Computed values

GGA-PBEsol run on Rh3Pt in #221 finished: density of states within about 0.2 eV of the Fermi level = 1.530 states/eV per atom, mean Fermi velocity = 4.205 10⁵ m/s, Drude plasma energy (mean over directions) = 9.395 eV, resistivity times mean free path, ρλ (mean over directions) = 3.312 10⁻¹⁶ Ω m², energy relative to the I4/mmm structure = 3.97 meV/atom
GGA-PBEsol run on D019 Fe3Sn in #194, +1% uniaxial strain along [1-100], other dimensions held finished: density of states within about 0.2 eV of the Fermi level = 0.649 states/eV per atom, spin polarisation near the Fermi level = -4.87 %, largest spin moment on one atom = 2.265 μB, energy relative to the unstrained cell = 0.871 meV/atom, uniaxial stress, positive in tension = 1.976 GPa; vs expt.: unstrained Fe3Sn (P63/mmc): ordered moment = 2.27 μB (single crystal, for Fe, 2 K, SQUID saturation magnetisation per Fe)
GGA-PBEsol run on Al2SbAs in P4/mmm, +2.4% uniaxial strain along [110] finished: density of states within about 0.2 eV of the Fermi level = 0.510 states/eV per atom, mean Fermi velocity = 6.223 10⁵ m/s, uniaxial stress, positive in tension = 2.904 GPa
rSCAN run on MgScCuPt in #99 finished: density of states within about 0.2 eV of the Fermi level = 0.482 states/eV per atom